Calculated properties

- Co4Ag2AlSn in P4/mmm, 1 + 1 superlattice: DFT (LDA) (remark: doubtful) atomic volume 12.8 Å^3/atom
- ordered Cs0.5Rb0.5CN in Pm, monoclinic, 1 + 1 superlattice: DFT-r2SCAN atomic volume 23.7 Å^3/atom
- MgCdTe2 in Pmmn, 4 + 4 superlattice: DFT-PBEsol atomic volume 26.3 Å^3/atom
- ordered Cr2Al0.5Ga0.5 in P4/nmm, tetragonal, 2 + 2 superlattice: PET-OMat-S (machine-learned potential) atomic volume 12.7 Å^3/atom
- AlSiSb in P3m1, trigonal: DFT-r2SCAN atomic volume 26.3 Å^3/atom
- AgAu in Pmma, orthorhombic, 1 + 1 superlattice: EAM (force field) atomic volume 16.9 Å^3/atom
- MnFe2Si in Fm-3m, cubic: PET-OMat-S (machine-learned potential) atomic volume 10.9 Å^3/atom [experiment: volume = 10.92 Å³/atom (diffraction)]
- SnPbTe2 in P-6m2, 4 + 4 superlattice: DFT-r2SCAN atomic volume 34.2 Å^3/atom
- MnGaB in C2/m, monoclinic: DFT-PBEsol atomic volume 10.2 Å^3/atom
- AlGaS2Te in Imm2, orthorhombic, 1 + 1 superlattice: DFT-PBEsol (remark: doubtful: two programs disagree under PBEsol) atomic volume 25.0 Å^3/atom
- ordered Na0.5Li0.5ScS2 in P3m1, trigonal, 1 + 1 superlattice: DFT-r2SCAN atomic volume 19.4 Å^3/atom
- Ta2Zn3Pt3 in Pmm2, 1 + 1 superlattice: DFT-r2SCAN atomic volume 15.4 Å^3/atom